Computed values

YbPaO$_3$ (space group Pnma)
functional: HSE06
calculated band gap: 1.84 eV

W$_7$Sb$_8$ (space group Pmna), spin-restricted
functional: r2SCAN+rVV10
calculated band gap: 0.00 eV

ordered In$_{0.25}$Ga$_{0.75}$N (space group P6$_3$mc)
functional: HSE06
calculated band gap: 2.33 eV
experiment: In0.25Ga0.75N (alloy, wurtzite, P63mc): band gap = 2.71 eV (film, spectroscopic ellipsometry)

Ru2P2Se (space group P-3m1)
functional: r2SCAN+rVV10
calculated band gap: 0.00 eV

NiSc2Se5 (space group Cm)
functional: r2SCAN+rVV10
calculated band gap: 0.00 eV

Hf$_2$GeO$_2$ (space group I4/mmm)
functional: r2SCAN
calculated band gap: 0.00 eV

charge-disproportionated CaFeO$_3$
functional: HSE06
calculated band gap: 0.91 eV

BaZrF6 (space group Fm-3m)
functional: r2SCAN
calculated band gap: 7.81 eV

arsenopyrite-type FeAsTe
functional: HSE06
calculated band gap: 1.54 eV

RhVOF$_4$ (space group P-1)
functional: r2SCAN+U
calculated band gap: 0.71 eV

NaSr2TcO6 (space group P21/c)
functional: DD-r2SCANH with spin-orbit coupling
calculated band gap: 3.30 eV

CaCuNiTe$_3$ (space group P1)
functional: r2SCAN
calculated band gap: 0.00 eV